Computed values

Task: estimate the LDA result for the (11-20) facet of PdTeSe (P3m1, #156) (7.9 Å thick film).
Answer: calculated band-gap energy 0.00 eV

Task: estimate the PBEsol result for AlInN2 (P3m1, #156).
Answer: calculated band-gap energy 0.84 eV
As measured, Al0.5In0.5N (alloy, wurtzite, P63mc) has an optical gap of 2.56 eV (film, sputtered on sapphire, degenerate n-type 10^20-10^21 cm-3, Burstein-Moss shifted).

Q: What does PBE+D3 give for the (11-20) facet of GaAlBi2 (P3m1, #156) (6.7 Å thick film) (remark: doubtful: the gap is so narrow that the bands may be crossed or inverted)?
A: The calculated band-gap energy is 0.10 eV.

Q: What does rSCAN give for In5Sb2As3 (C2, #5)?
A: The calculated band-gap energy is 0.00 eV.
As measured, InAs0.6Sb0.4 (random alloy without CuPt ordering, F-43m) has a band gap of 0.12 eV (film, 13 K, photoluminescence).